Simulation summary

cristobalite-type boron orthophosphate, (100) plane strained biaxially by +2% by r2SCAN → mean atomic volume 11 Å^3/atom [experiment: unstrained BPO4 (I-4): volume 10.38 Å³/atom (diffraction)]
monoclinic germanium(IV) oxide (Cc, No. 9) by r2SCAN → mean atomic volume 16 Å^3/atom [experiment: GeO2 (P42/mnm): volume 9.20 Å³/atom (diffraction)]
tetragonal HfTa$_{3}$C$_{4}$ (P4/mmm, No. 123) by PET-OMat-S (machine-learned potential) → mean atomic volume 12 Å^3/atom
3R-calcium disilicide (R$\bar{3}$m, No. 166), uniaxial strain ∥ [11$\bar{2}$0]: -2.4% by r2SCAN → mean atomic volume 22 Å^3/atom [experiment: unstrained CaSi2 (P-3m1): volume 22.25 Å³/atom (diffraction)]
hexagonal CuAl (P6$_{3}$/mmc, No. 194) by MACE-MPA-0 (machine-learned potential) → mean atomic volume 14 Å^3/atom [experiment: CuAl (C2/m): volume 14.03 Å³/atom (diffraction)]
Ba2NH (R-3m), +1% biaxial strain in the (0001) plane by RPBE → mean atomic volume 26 Å^3/atom [experiment: unstrained Ba2NH (R-3m): volume 23.97 Å³/atom (293 K, diffraction)]
cubic InAg$_{2}$Mg (Fm$\bar{3}$m, No. 225) by rSCAN → mean atomic volume 19 Å^3/atom
cubic WSi$_{2}$Ru (Fm$\bar{3}$m, No. 225) by PBE → mean atomic volume 14 Å^3/atom
Zn2TeS (P-4m2) by LDA → mean atomic volume 22 Å^3/atom
orthorhombic iron ditelluride by PET-OMAD-S (machine-learned potential) → mean atomic volume 21 Å^3/atom [experiment: volume 21.44 Å³/atom (diffraction)]
dolomite MgCaC$_{2}$O$_{6}$ by PBE → mean atomic volume 11 Å^3/atom [experiment: volume 10.67 Å³/atom (297 K, diffraction)]
platinum by BLYP → mean atomic volume 17 Å^3/atom [experiment: volume 15.09 Å³/atom (diffraction)]
rock-salt ScSb (Fm-3m), at 1.5 GPa by r2SCAN → mean atomic volume 25 Å^3/atom [experiment: ScSb (Fm-3m) at ambient pressure: volume 25.14 Å³/atom (diffraction)]
trigonal TaNb$_{2}$CN$_{2}$ (P3m1, No. 156) by PBE → mean atomic volume 11 Å^3/atom
AlB2-type YB2 (P6/mmm), -0.75% biaxial strain in the (10-10) plane by PET-MAD-S 1.6 (machine-learned potential) → mean atomic volume 12 Å^3/atom [experiment: unstrained YB2 (P6/mmm): volume 11.98 Å³/atom (diffraction)]
wurtzite AlN (P63mc), at 10 GPa by PET-OMAD-S (machine-learned potential) → mean atomic volume 10 Å^3/atom [experiment: AlN (P63mc) at ambient pressure: volume 10.43 Å³/atom (diffraction)]
tetragonal BiCdK (P4/nmm, No. 129) by PET-OMAD-S (machine-learned potential) → mean atomic volume 33 Å^3/atom
rock-salt CaSe (Fm-3m), +1.5% uniaxial strain along [001] by optB88-vdW → mean atomic volume 26 Å^3/atom
antifluorite dilithium telluride by PBEsol → mean atomic volume 23 Å^3/atom [experiment: volume 22.93 Å³/atom (diffraction)]
CuAu-I Al$_{0.5}$Ga$_{0.5}$As by PBEsol → mean atomic volume 23 Å^3/atom
YNi2B2C (I4/mmm) by PBEsol → mean atomic volume 11 Å^3/atom
hexagonal close-packed yttrium, under 1.5 GPa pressure by MACE-MPA-0 (machine-learned potential) → mean atomic volume 31 Å^3/atom [experiment: Y (P63/mmc) at ambient pressure: volume 33.79 Å³/atom (diffraction)]
zinc-blende InP (F-43m), +1% biaxial strain in the (111) plane by PW91 → mean atomic volume 27 Å^3/atom [experiment: unstrained InP (F-43m): volume 25.41 Å³/atom (diffraction)]
B19 IrW by PET-OMat-S (machine-learned potential) → mean atomic volume 15 Å^3/atom [experiment: volume 14.78 Å³/atom (diffraction)]
In2Sn (Fm-3m) by PBE → mean atomic volume 32 Å^3/atom
tetragonal AlSc$_{2}$N$_{3}$ (I4/mmm, No. 139) by SevenNet-l3i5+D3(BJ) (machine-learned potential) → mean atomic volume 10 Å^3/atom
MoP (P-6m2), at 4 GPa by PBE → mean atomic volume 14 Å^3/atom [experiment: MoP (P-6m2) at ambient pressure: volume 14.35 Å³/atom (diffraction)]
inverse perovskite barium lithium fluoride, uniaxial strain ∥ [001]: +1% by WC → mean atomic volume 13 Å^3/atom
TaNb2 (I4/mmm) by PBEsol → mean atomic volume 18 Å^3/atom
CsCl-type PdBe by r2SCAN → mean atomic volume 11 Å^3/atom [experiment: volume 11.13 Å³/atom (diffraction)]
L12 In$_{3}$Sc by LDA → mean atomic volume 21 Å^3/atom [experiment: volume 22.18 Å³/atom (diffraction)]
body-centered tetragonal indium metal, under 1 GPa pressure by PET-OMat-S (machine-learned potential) → mean atomic volume 27 Å^3/atom [experiment: In (I4/mmm) at ambient pressure: volume 26.02 Å³/atom (diffraction)]